{"compound": "cubic SmThMg2", "space_group": "Fm-3m", "method": "r2SCAN", "volume [Å³/atom]": 28.4}
{"compound": "RuAsSe", "space_group": "P21/c", "method": "r2SCAN", "volume [Å³/atom]": 17.8}
{"compound": "Sr2TeI2", "space_group": "P-3m1", "method": "rev-vdW-DF2", "volume [Å³/atom]": 41.8}
{"compound": "monoclinic NaErMgCl6", "space_group": "C2", "method": "r²SCAN+rVV10", "volume [Å³/atom]": 24.7}
{"compound": "monoclinic Zn2ThGe4O12", "space_group": "C2/m", "method": "r2SCAN", "volume [Å³/atom]": 11.1}
{"compound": "monoclinic K2SiSe3", "space_group": "C2/m", "method": "r2SCAN", "volume [Å³/atom]": 31.1}
{"compound": "tetragonal Na2TaIrSb2", "space_group": "P-4m2", "method": "r²SCAN+rVV10", "volume [Å³/atom]": 22.4}
{"compound": "orthorhombic Pt5In12", "space_group": "Cmmm", "method": "PBE", "volume [Å³/atom]": 23.2}
{"compound": "cubic copper tantalum telluride", "space_group": "P-43m", "method": "HSE06+D3", "volume [Å³/atom]": 24.6}
{"compound": "hexagonal LaCuGe", "space_group": "P-6m2", "method": "r2SCAN", "volume [Å³/atom]": 22.0}
{"compound": "hexagonal CsYAu4", "space_group": "P6/mmm", "method": "r2SCAN", "volume [Å³/atom]": 28.2}
{"compound": "monoclinic Nb4Ni3Si4", "space_group": "Pm", "method": "r2SCAN", "volume [Å³/atom]": 14.3}
{"compound": "trigonal Ta4Nb2Hg3C3", "space_group": "P-3m1", "method": "r2SCAN", "volume [Å³/atom]": 15.9}
{"compound": "rhombohedral CsHg", "space_group": "R-3m", "method": "r²SCAN+rVV10", "volume [Å³/atom]": 54.8}
{"compound": "CsCl-type YIn", "method": "PBEsol", "volume [Å³/atom]": 25.4, "measured": "volume 27.65 Å³/atom (diffraction)"}
{"compound": "rhombohedral Ag2Sb2O7", "space_group": "R-3m", "method": "r2SCAN", "volume [Å³/atom]": 12.3}
{"compound": "rhombohedral Li2PtCl6", "space_group": "R-3", "method": "HSE06+D3", "volume [Å³/atom]": 20.2}
{"compound": "orthorhombic Ba2PdAu", "space_group": "Pmn21", "method": "r2SCAN", "volume [Å³/atom]": 32.2}
{"compound": "monoclinic Li3AlTe3", "space_group": "Pm", "method": "r2SCAN", "volume [Å³/atom]": 26.8}
{"compound": "SrZn2Si2O7", "space_group": "Cmcm", "method": "r2SCAN", "volume [Å³/atom]": 13.4}
{"compound": "HfMoTc2", "space_group": "Fm-3m", "method": "r²SCAN+rVV10", "volume [Å³/atom]": 15.8}
{"compound": "hexagonal Au5Ga", "space_group": "P63/mcm", "method": "r2SCAN", "volume [Å³/atom]": 17.3}
{"compound": "rhombohedral LaGeI", "space_group": "R-3m", "method": "vdW-DF-cx", "volume [Å³/atom]": 31.9}
{"compound": "tetragonal LaTiRh", "space_group": "P4/nmm", "method": "r2SCAN", "volume [Å³/atom]": 22.1}